Formula; Space group; Case; Theory; Result; measured
BN; F-43m; -; PBEsol; "lattice constant a 3.608 Å; density 3.511 g/cm³; mean distance to the nearest neighbour 1.562 Å; mean distance from N to its 4 nearest neighbours 1.562 Å"; a = 3.616 Å (c-BN, 298 K, X-ray structural analysis), density = 3.49 g/cm³ (cubic (c-BN))
tetragonal calcium titanium trioxide; I4/mcm; -; r2SCAN; "lattice constant a 5.372 Å; lattice constant c 7.794 Å; density 4.014 g/cm³; mean distance to the nearest neighbour 2.046 Å; mean distance from Ca to its 8 nearest neighbours 2.560 Å"; "a = 5.498, c = 7.783 Å (tetragonal, high-temperature phase, between 1498 and 1634 K); CaTiO3 (orthorhombic, Pnma): density = 4.1 g/cm³"
orthorhombic ThWB4; Cmmm; -; r2SCAN; "lattice constant a 7.510 Å; lattice constant b 9.653 Å; lattice constant c 3.763 Å; density 11.18 g/cm³; mean distance to the nearest neighbour 2.060 Å; shortest distance between two atoms 1.737 Å"; density = 11.25 g/cm³ (X-ray density, X-ray diffraction)
rhombohedral Ga5AlN5P; R3; -; PBEsol; "lattice constant a 5.683 Å; lattice constant c 16.02 Å"; -
orthorhombic YBa2Cu3O7; -; -; PBE; "lattice constant a 3.847 Å; lattice constant b 3.931 Å; lattice constant c 11.82 Å"; a = 3.813, b = 3.881, c = 11.63 Å (diffraction, on the paper's own axes)
rhombohedral TaNbCN; R3m; P_C, substitution level 1/7; LDA; "lattice constant a 3.146 Å; lattice constant c 15.39 Å; mean distance from the doped site to its 6 nearest neighbours 2.411 Å; change in volume per atom 2.880 %"; -
rhombohedral AlBAsSb; R3m; -; PBE; "lattice constant a 3.876 Å; lattice constant c 19.90 Å; density 4.512 g/cm³; mean distance to the nearest neighbour 2.345 Å; shortest distance between two atoms 2.291 Å"; -
zinc-blende mercury(II) selenide; F-43m; -; PBE; "lattice constant a 6.271 Å; density 7.530 g/cm³; mean distance to the nearest neighbour 2.715 Å; mean distance from Hg to its 4 nearest neighbours 2.715 Å"; a = 6.085 Å (zincblende, 300 K), density = 8.27 g/cm³ (zincblende)
manganese monophosphide (MnP); -; (100) thin film, around 8 Å in thickness; LDA; "lattice constant a 2.889 Å; lattice constant b 5.786 Å; mean distance to the nearest neighbour 2.220 Å; height between the outermost atoms 6.976 Å"; -
θ-CuGa2; -; Pt_Cu, substitution level 1/8; LDA; "lattice constant a 2.796 Å; lattice constant c 5.704 Å; mean distance from the doped site to its 12 nearest neighbours 2.671 Å; change in volume per atom 1.289 %"; -
Pb3ZrTi2O9; P4mm; Sb substituting for Pb (site 1 of 3), 1 in 6; PBEsol; "lattice constant a 3.963 Å; lattice constant c 12.56 Å; mean distance from the doped site to its 4 nearest neighbours 2.194 Å; change in volume per atom 0.230 %"; -
monoclinic GaAlO3; Cm; N_O (next to 3 Ga), 8.33% N-doped; PBEsol; "lattice constant a 12.12 Å; lattice constant b 2.992 Å; lattice constant c 5.734 Å; mean distance from the doped site to its 3 nearest neighbours 1.907 Å; change in volume per atom 1.191 %"; -
trigonal ordered PtSe1.5Te0.5; P3m1; Fe_Pt (next to 3 Se and 3 Te), 12.5% Fe-doped; rev-vdW-DF2; "lattice constant a 3.638 Å; lattice constant c 11.46 Å; mean distance from the doped site to its 6 nearest neighbours 2.494 Å; change in volume per atom -0.709 %"; -
monoclinic ordered Hf0.5Ti0.5O2; C2/m; -; r2SCAN; "lattice constant a 12.63 Å; lattice constant b 3.851 Å; lattice constant c 6.762 Å; density 6.123 g/cm³; mean distance to the nearest neighbour 1.903 Å; β of the conventional cell 106.7 °"; Hf0.5Ti0.5O2 (Pbcn): density = 7.21 g/cm³
perovskite barium metastannate; -; vanadium substituting for tin, substitution level 1/8; PBE; "lattice constant a 4.156 Å; mean distance from the doped site to its 6 nearest neighbours 1.996 Å; change in volume per atom -1.600 %"; -
ZrPtSi; Pnma; Zn substituting for Pt, 1 in 8; PBE; "lattice constant a 6.631 Å; lattice constant b 3.939 Å; lattice constant c 7.607 Å; mean distance from the doped site to its 4 nearest neighbours 2.535 Å; change in volume per atom 0.083 %"; -